compound  symmetry  measured  functional  remark  result
Tl3CuNb2Se12  P21/c  -  optB86b-vdW  -  a-axis length 9.568 Å; length of lattice vector b 13.262 Å; unit-cell edge length c 16.934 Å; β 117.86 degrees
KBaB5O9  P21/c, #14  -  vdW-DF-cx  -  a-axis length 6.697 Å; length of lattice vector b 14.480 Å; unit-cell edge length c 8.414 Å; β 104.73 degrees
Bi2I4O13  P212121  volume = 15.62 Å³/atom (163 K, diffraction)  SCAN  -  volume 15.8 Å^3/atom
calcite-type ferric borate  R-3c, #167  a = 4.626, c = 14.493 Å (rhombohedral calcite structure, single crystal)  PBE+D3  D3 may have made this false  a-axis length 4.668 Å; unit-cell edge length c 14.602 Å
ReCl3  R-3m  formation enthalpy = -264 kJ/mol (298 K)  RPBE  it relaxed far from the starting structure  heat of formation -0.66 eV/atom
K3B6O10Br  R3m, #160  -  revPBE  -  heat of formation -2.24 eV/atom
cubic indium(III) arsenide  F-43m, #216  band gap = 0.35 eV (zincblende, 300 K)  HSEsol  -  calculated band gap 0.41 eV
Be4B  P4/nmm  a = 3.369, c = 7.05 Å (diffraction)  vdW-DF2  -  a-axis length 3.346 Å; unit-cell edge length c 6.971 Å